Calculated properties

Compound & Space group & System & Method & Remark & Result & experiment \\
\hline
D0a TiCu$_{3}$ & - & -1.5% uniaxial strain along [100], other dimensions held & DFT (r2SCAN) & - & theoretical energy band gap 0.00 eV & - \\
In2AlP2As & I-4m2 & at 1 GPa & DFT (r2SCAN) & - & volume strain ε$_{V}$ -1.345 % & - \\
Al$_{2}$TeSe$_{4}$ & I4/m & -3% uniaxial strain along [110] & evGW0@r2SCAN & - & theoretical minimum vertical band gap 3.049 eV & - \\
LiMgPtBi & F$\bar{4}$3m & - & DFT-PBEsol & - & B$_{0}$ 82 GPa & - \\
SnGe2Se6 & C2/m & - & rVV10 & - & frequency of the lowest Γ-point optical mode (negative values denote imaginary frequencies) 45.45 cm-1 & - \\
CaLiBi & I4/mmm & - & HSE12+SOC & - & theoretical energy band gap 0.00 eV & - \\
3R-NbS$_{2}$ & R3m & -1% biaxial strain in the (0001) plane & HSE06+D3(BJ) & without LO-TO splitting & maximum zone-center phonon frequency (no LO-TO splitting) 413 cm-1 & unstrained NbS2 (3-layer polytype, R3m): highest zone-centre phonon = 450 cm⁻¹ (Raman spectroscopy) \\
VWSe$_{2}$Te$_{2}$ & P3m1 & on the lattice of TaWSe2Te2 & DFT (r2SCAN) & - & net magnetic moment μ 0.17 μ_B/atom & - \\
Pb6S3SeTe2 & C2/m & +3.6% shear strain between [010] and [100] & hybrid DFT (HSE06) & - & theoretical energy band gap 0.82 eV & - \\
La$_{3}$Au$_{3}$Bi$_{2}$SbH$_{3}$ & R3 & - & DFT-PBEsol & doubtful: the gap is so narrow that the bands may be inverted & CBM effective mass 0.86 m₀ & - \\
Cd$_{3}$Zn$_{2}$Se$_{3}$STe & Cm & +1% uniaxial strain along [010] & hybrid DFT (HSE06) & - & theoretical minimum vertical band gap 1.370 eV; energy relative to the unstrained structure 0.461 meV atom⁻¹; longitudinal stress in uniaxial tension (+) or compression (−) 0.549 GPa & - \\
Bi3S3O2 & I4/mmm & -3% uniaxial strain along [100] & PET-OMAD-S+D3(BJ) (machine-learned potential) & - & volume 19.4 A^3/atom & unstrained Bi3S3O2 (I4/mmm): volume = 20.31 Å³/atom (diffraction) \\
YZnSn$_{2}$ & P4/nmm & - & r2SCAN-L & doubtful: it includes the strain energy of another functional's geometry & ΔH$_{f}$ -0.43 eV per atom & - \\
Ni$_{2}$CuMg$_{3}$ & P$\bar{3}$m1 & - & hybrid DFT (HSE06) & - & ΔH$_{f}$ -0.12 eV per atom & - \\
CsBC & P6$_{3}$/mmc & - & r2SCAN+D3(BJ) & - & volume 15.0 A^3/atom & - \\
NaMg$_{2}$AlS$_{4}$ & I$\bar{4}$2m & - & hybrid DFT (HSE06) & - & theoretical energy band gap 4.48 eV & - \\